DFT results

compound  symmetry  case  experiment  theory  calculated band gap [eV]
YSi2  I4/mmm, tetragonal  -  YSi2 (phase not stated): band gap = 0 eV (metallic, no gap)  r2SCAN+rVV10  0.00
IrRhCu2  P3m1, trigonal  -  -  DFT (LDA)  0.00
BaS3  P-421m  -2% biaxial strain in the (110) plane  BaS3 (P-421m): band gap = 2.51 eV (nanostructure, diffuse reflectance)  HSE06@PBE  2.30
CdTe  -  -  band gap = 1.44 eV (cubic, direct)  B3LYP  1.86
MgO  -  -  band gap = 8.0 eV (rock-salt, approximate value)  DFT-PBE  4.75
YScN2  P-4m2, tetragonal  at the lattice parameters of YGaN2  -  DFT-r2SCAN  2.11
ordered Sc0.75Al0.25N  I4/mmm, tetragonal  (001)-plane biaxial strain: +1%  -  DFT-PBE  0.34
MgC2  I4/mmm, tetragonal  -  -  GW (G₀W₀@PBE)  3.24
InBN2  P-4m2  +1% biaxial strain in the (001) plane, other dimensions held  -  B3LYP  2.42
antifluorite Li2Te  Fm-3m, cubic  uniaxial [111] strain of +1.2%  -  GLLB-SC  4.26
cubic BN  -  under 12 GPa  BN (cubic, F-43m) at ambient pressure: band gap = 6.1 eV (single crystal, indirect, absorption onset, reflectance and transmittance)  DFT-r2SCAN  5.05
zinc-blende ZnS  F-43m  at 3 GPa  ZnS (cubic, F-43m) at ambient pressure: band gap = 3.8 eV (single crystal)  AM05  2.55
YScTa2O8  P2, monoclinic  -  -  MS2  4.46
rock-salt ScN  Fm-3m  -  band gap = 0.9 eV  WC+SOC  0.00
Cs3BrCl2  P-3m1, trigonal  -  -  DFT (LDA)  4.80
GaP  -  under 8 GPa  GaP (zincblende, F-43m) at ambient pressure: band gap = 2.25 eV (indirect)  WC  1.29
TlCl  Fm-3m, cubic  -  TlCl (Pm-3m): band gap = 3.2 eV (single crystal, luminescence excitation spectra)  DFT-PBEsol  2.01
body-centered cubic Na  -  sheared by +1.12% between the [110] and [001] axes  unstrained Na (bcc, Im-3m): band gap = 0 eV (a metal, no gap)  DFT-PBE  0.00
SiSe2  I-42d  -  SiSe2 (phase not stated): band gap = 2.4 eV  rev-vdW-DF2  2.17
zinc-blende AlAs  F-43m  -0.8% biaxial strain in the (110) plane  unstrained AlAs (cubic, F-43m): band gap = 2.16 eV (indirect)  HSE06@PBE  1.99
wurtzite BP  P63mc, hexagonal  (11-20)-plane biaxial strain: -1.2%  unstrained BP (phase not stated): band gap = 2.1 eV (approximate value)  DFT-HSE06  1.56
CdS  P63/mmc  -  CdS (greenockite, P63mc): band gap = 2.4 eV  HSEsol  1.66
zinc-blende InP  F-43m  -  band gap = 1.35 eV (300 K)  DFT-PBEsol  0.56
Al4SbP3  P-43m  -  -  HSE06@PBE  1.22
TiGeO4  Cmmm, orthorhombic  -  -  DFT-HSE06  2.94
rock-salt CaSe  -  uniaxial [001] strain of +3%  unstrained CaSe (Fm-3m): band gap = 3.85 eV  GW (G₀W₀@PBE)  3.64
TiRh2In  Fm-3m  -  -  rev-vdW-DF2  0.00
GaAl2N3  P3m1, trigonal  -  GaAl2N3 (alloy, P63mc): band gap = 4.87 eV (film, optical transmittance and reflectance)  DFT (LDA)  3.02
PdAsS  P213, cubic  -  -  DFT-HSE06  0.00
omeiite (OsAs2)  Pnnm  -  optical gap = 0.9 eV (300 K, direct)  GW (G₀W₀@PBE)  1.02
CuAu-ordered In0.5Ga0.5P  -  -  In0.5Ga0.5P (alloy, F-43m): band gap = 1.98 eV  HSE06@PBE  1.77
cubic Li3Sb  -  uniaxial [110] strain of +0.8%  unstrained Li3Sb (β, Fm-3m): band gap = 1.25 eV  PBE0@PBE  1.78